[PBEsol] galena (lead sulfide), pressure: 1 GPa: longitudinal speed of sound in a polycrystal = 3.743 km/s, transverse speed of sound in a polycrystal = 2.084 km/s, elastic Debye temperature = 235.3 K [expt.: PbS (Fm-3m) at ambient pressure: longitudinal speed of sound 3450 m/s (300 K, ultrasonic pulse-echo), transverse speed of sound 1900 m/s (300 K, ultrasonic pulse-echo); PbS (rock salt, Fm-3m) at ambient pressure: Debye temperature 229 K (300 K)]
[PBEsol] B2 ScAg (Pm-3m), +3% uniaxial strain along [001], other dimensions held: density of states within about 0.2 eV of the Fermi level = 0.853 states/eV per atom, mean Fermi velocity = 4.358 10⁵ m/s, Drude plasma energy (mean over directions) = 4.935 eV, Drude plasma energy (in the basal plane) = 4.889 eV, Drude plasma energy (along c) = 5.026 eV, resistivity times mean free path, ρλ (mean over directions) = 10.40 10⁻¹⁶ Ω m²
[r2SCAN] YC6 (Pm-3m, #221): mean distance to the nearest neighbour = 1.539 Å, lattice constant a = 4.060 Å
[PBEsol] ScAu2 (I4/mmm, #139): elastic constant C13 = 102.1 GPa, elastic constant C33 = 257.9 GPa, elastic constant C44 = 64.29 GPa, Poisson's ratio (Hill average) = 0.329
[GFN1-xTB (tight binding)] CuAu-ordered GaAlAs2 (P-4m2, #115), -1.2% [001] uniaxial strain: volume = 22.7 Å³ per atom
[WC] rock salt strontium telluride: hole mass (harmonic mean over directions) = 0.329 m_e
[PBEsol] rock-salt TaC (Fm-3m), +2.4% uniaxial strain along [001]: volume = 11.1 Å³ per atom [expt.: unstrained TaC (Fm-3m): volume 11.04 Å³/atom (diffraction)]
[PBEsol] ZnSiN2 (P3m1), -1% biaxial strain in the (0001) plane: mean electron mass = 0.24 electron masses
[PBEsol] TiNb3H8 (Pm-3m, #221): density of states within about 0.4 eV of the Fermi level = 0.336 states/eV per atom, shear modulus (Hill average) = 75.15 GPa, Young's modulus (Hill average) = 198.0 GPa, highest zone-centre vibration of the computed cell = 1384 cm⁻¹, energy of mixing from TiH2 and NbH2 in the Fm-3m structure = -1.836 meV/atom, Poisson's ratio (Hill average) = 0.318
[LDA] LuBi2O4I (P4/mmm): calculated band gap = 1.45 eV
[PET-OMAD-S (machine-learned potential)] lanthanum yttrium oxide (P-6m2, #187): volume = 20.7 Å³ per atom
[PBEsol] thallium bismuth selenide (R-3m, #166): shear modulus (Hill average) = 22.88 GPa, Young's modulus (Hill average) = 58.23 GPa, elastic constant C11 = 79.25 GPa, elastic constant C12 = 22.93 GPa, elastic constant C13 = 31.93 GPa, elastic constant C33 = 54.87 GPa
[GW (G0W0@LDA)] antifluorite potassium telluride: calculated smallest direct gap = 3.676 eV
[PBEsol] B2 ruthenium aluminide (Pm-3m, #221), +2.4% equibiaxial strain in (001): volume = 13.5 Å³ per atom [expt.: unstrained RuAl (Pm-3m): volume 13.39 Å³/atom (diffraction)]
[PBEsol] ScAlN2 (P3m1, #156), -1.2% equibiaxial strain in (0001): volume = 12.2 Å³ per atom
[HSE06@PBE] fluorite-type strontium chloride (Fm-3m, #225), -4.5% [111] uniaxial strain: calculated band gap = 6.74 eV [expt.: unstrained SrCl2 (Fm-3m): band gap 7.5 eV]